DFT results

A (010) film of LaYO$_{3}$ (thickness ≈ 8 Å, indices referred to the ordered cell) was studied in HSE06@PBE, where its calculated E$_{g}$ equals 4.31 eV.

Within r2SCAN, a neutral Y vacancy in YB2C2 (C2/m) (30-atom cell) is found to have a N(E) within ~0.4 eV of E$_{F}$ of 0.096 states/eV per atom.

orthorhombic Al$_{5}$P$_{4}$Sb (No. 44) was studied in PBE, where its crystal density equals 2.815 g/cm^3, its average nearest-neighbor distance ⟨d$_{NN}$⟩ equals 2.412 Å, its a-axis length equals 3.990 Å, its b equals 19.99 Å, its c-axis length equals 5.631 Å and its average distance between Al and its 4 nearest neighbours equals 2.447 Å.

Within PBEsol, the (110) surface of inverse Heusler Mn2CoAl (F-43m) (6.0 Å film) (remark: doubtful) is found to have a max. atomic spin moment m$_{s}$ of 3.162 μB.

the cubic LiLu$_{2}$Pt(110) surface (No. 225) (4.8-Å-thick slab) was studied in PBEsol, where its E$_{vac}$ − E$_{F}$ equals 3.40 eV.

Within PBE, Sn3GeSb4 (P-3m1) is found to have a crystal density of 6.624 g/cm^3, an average nearest-neighbor distance ⟨d$_{NN}$⟩ of 3.045 Å, an a-axis length of 4.207 Å, a c-axis length of 14.98 Å, an average distance between Ge and its 6 nearest neighbours of 2.959 Å and an average distance between Sn and its 6 nearest neighbours of 3.104 Å.

Neutral interstitial fluorine (F$_{i}$) in rhombohedral HfSiC$_{2}$ (No. 160) (28 atoms per supercell) was studied in PBEsol, where its maximum host-atom displacement equals 0.091 Å.

the α-Ga$_{2}$O$_{3}$(10$\bar{1}$1) surface (No. 167) (8.3-Å-thick slab) was studied in PBEsol, where its ionization potential (IP) equals 7.39 eV.

Within r2SCAN, the α-cristobalite-like CO$_{2}$(100) surface (8.1-Å-thick slab) is found to have an average nearest-neighbor distance ⟨d$_{NN}$⟩ of 1.306 Å, a film thickness (nucleus to nucleus) of 7.213 Å and a smallest interatomic separation of 1.182 Å.

Within LDA, a sheet of rhombohedral TiZrNTe$_{2}$ (No. 160) (1-layer-thick film) is found to have a N(E) within ~0.2 eV of E$_{F}$ of 0.381 states/eV per atom.

Aluminum-site silicon (Si$_{Al}$) (site 1 of 2) in D022 VAl$_{3}$ (1-in-27 replacement) was studied in revPBE (remark: doubtful: it includes the strain energy of another functional's geometry), where its substitutional energy equals 0.27 eV.

Within optB88-vdW, monoclinic Al$_{6}$AsP$_{5}$ (No. 8) (remark: doubtful) is found to have a m$_{e}$* of 0.33 m0.

Within revPBE, a (010) film of CrMnAs$_{2}$ (thickness ≈ 12 Å, indices referred to the ordered cell) is found to have a N(E) within ~0.2 eV of E$_{F}$ of 0.662 states/eV per atom, a spin polarization near the Fermi level of -11.18 % and a max. atomic spin moment m$_{s}$ of 3.157 μB.

orthorhombic Fe$_{8}$Co$_{4}$NiPd$_{3}$ (No. 25) was studied in optB88-vdW, where its N(E) within ~0.4 eV of E$_{F}$ equals 1.089 states/eV per atom, its spin polarization near the Fermi level equals -38.16 % and its max. atomic spin moment m$_{s}$ equals 2.752 μB.

Within PBEsol, orthorhombic Si$_{3}$HfO$_{8}$ (No. 47) is found to have a volume per atom of 9.2 Å³ per atom.

Within LDA, monoclinic Ge$_{4}$AsS$_{2}$Cl (No. 6) is found to have a volume per atom of 20.4 Å³ per atom.

Within PBEsol, the tetragonal WGeSi(110) surface (No. 107) (9.2-Å-thick slab) is found to have a surface energy per unit area of 2.22 J m-2.

Within PBEsol, tetragonal In$_{3}$P$_{2}$As (No. 119) is found to have a θ$_{D}$ from elastic constants of 274.8 K.

Within RPBE, the orthorhombic BaS$_{2}$(001) surface (No. 63) (9.0-Å-thick slab) (remark: doubtful: it includes the strain energy of another functional's geometry) is found to have a surface energy per unit area of 0.25 J m-2.

trigonal Pt$_{4}$AlTlP$_{3}$I$_{3}$ (No. 156) was studied in PBEsol, where its N(E) within ~0.4 eV of E$_{F}$ equals 0.437 states/eV per atom.

Carbon-site chlorine (ClC) (next to 4 Hf and 2 Ta) in tetragonal Hf$_{4}$TaC$_{5}$ (No. 87) (Cl doping level: 5%) was studied in PBE, where its N(E) within ~0.4 eV of E$_{F}$ equals 0.188 states/eV per atom.

Ni (Fm-3m) was studied in r2SCAN, where its N(E) within ~0.2 eV of E$_{F}$ equals 1.272 states/eV per atom, its average electron speed at the Fermi level equals 3.440 10⁵ m/s, its spin polarization near the Fermi level equals -77.51 % and its max. atomic spin moment m$_{s}$ equals 0.736 μB. In experiments on it, the ordered moment is 0.6 μB (fcc, for Ni, 0 K, neutron diffraction).

cubic ZrGeSi$_{4}$N$_{8}$ (No. 216) was studied in PBEsol, where its one-third of the trace of the high-frequency dielectric tensor equals 6.647, its n$_{avg}$ (long-wavelength limit, mean over directions) equals 2.578 and its optical birefringence (extraordinary minus ordinary) equals 0.000.

A neutral niobium-on-zirconium antisite defect (NbZr) in tetragonal ZrNbO$_{4}$ (No. 115) (24 atoms per supercell) was studied in AM05 (remark: doubtful), where its N(E) within ~0.4 eV of E$_{F}$ equals 0.635 states/eV per atom.

Within HSE06@PBE, the γ-TaNO(001) surface (12.8-Å-thick slab) is found to have an ionization potential (IP) of 6.81 eV.

A neutral lithium vacancy defect (VLi) in a sheet of LiOH (24 atoms per supercell) was studied in LDA, where its EA equals 5.30 eV.

Sulfur-site tellurium (TeS) (site 2 of 5) in monoclinic Cd$_{2}$HgZn$_{2}$S$_{5}$ (No. 8) (1-in-15 replacement) was studied in HSE06@PBE, where its calculated widest band gap in the vicinity of the Fermi level equals 1.561 eV and its calculated occupied-unoccupied gap equals 1.561 eV.

A sheet of orthorhombic GeS (No. 62) (4 monolayers) was studied in GLLB-SC (remark: doubtful), where its hole effective mass m$_{h}$* harmonically averaged over directions equals 2.562 m0.

Cobalt-site iridium (IrCo) in tetragonal MnFe$_{6}$Co (No. 123) (1-in-4 replacement) was studied in AM05 (remark: doubtful: it includes the strain energy of another functional's geometry), where its substitutional energy equals 0.21 eV.

Within HSE06@PBE, the trigonal MgZn$_{3}$O$_{4}$(11$\bar{2}$0) surface (No. 156) (6.6-Å-thick slab) is found to have a calculated minimum vertical band gap of 3.479 eV. Experiment gives Mg0.25Zn0.75O (alloy, wurtzite, P63mc) a band gap of 3.8 eV (film, 300 K, optical absorption).

Within PBE, hexagonal ZrOs$_{2}$ (No. 194) is found to have a N(E) within ~0.4 eV of E$_{F}$ of 0.920 states/eV per atom.

Oxygen-site phosphorus (PO) (site 1 of 6) in monoclinic GaAl$_{3}$O$_{6}$ (No. 8) (1-in-18 replacement) was studied in PBE0@PBE, where its calculated widest band gap in the vicinity of the Fermi level equals 2.628 eV, its calculated occupied-unoccupied gap equals 1.933 eV, its net magnetic moment of the simulation cell (spin only) equals 1 μB and its max. atomic spin moment m$_{s}$ equals 0.234 μB. Experimentally, GaAl3O6 (alloy, R-3c) has a band gap of 7.88 eV (film, XPS energy-loss onset).